1. Mo4SeTe7 [P3m1], +1% uniaxial strain along [1-100]: rev-vdW-DF2 lattice constant a 3.542 Å, lattice constant c 27.88 Å, density 7.480 g/cm³, mean distance to the nearest neighbour 2.708 Å, shortest distance from Mo to its first shell of neighbours 2.579 Å, longest distance from Mo to its first shell of neighbours 2.750 Å
2. tetragonal La$_{2}$ScFeO$_{6}$ [#123], P = 9 GPa: DFT (PBE) volume 11.9 Å³/atom
3. trigonal CSi$_{5}$ [#156]: DFT (r2SCAN) volume 16.7 Å³/atom
4. HgZnPI [Pmm2], +2% biaxial strain in the (001) plane: mBJ mean electron effective mass 0.24 m_e
5. orthorhombic Ga$_{6}$SbBi$_{5}$ [#25], +0.8% uniaxial strain parallel to [100]: DFT (r2SCAN) lattice constant a 4.503 Å, lattice constant b 13.45 Å, lattice constant c 6.264 Å, density 6.939 g/cm³, mean distance to the nearest neighbour 2.724 Å, shortest distance from Bi to its first shell of neighbours 2.743 Å
6. GaAl3Te4 [I-42m]: hybrid DFT (HSE06) computed band gap 0.00 eV
7. tetragonal barium titanium oxide, P = 8 GPa: PET-OMAD-S (machine-learned potential) (remark: without LO-TO splitting) highest zone-center phonon frequency 490 cm-1; vs expt.: BaTiO3 (tetragonal perovskite, P4mm) at ambient pressure: highest zone-centre phonon 520 cm⁻¹ (powder, 300 K, Raman spectroscopy)
8. high tridymite (silicon dioxide), -1% biaxial strain parallel to (11$\bar{2}$0): DFT (PBE) (remark: doubtful) hole mass (harmonic mean over directions) 1.490 m_e, energy relative to the unstrained cell 2.548 meV/atom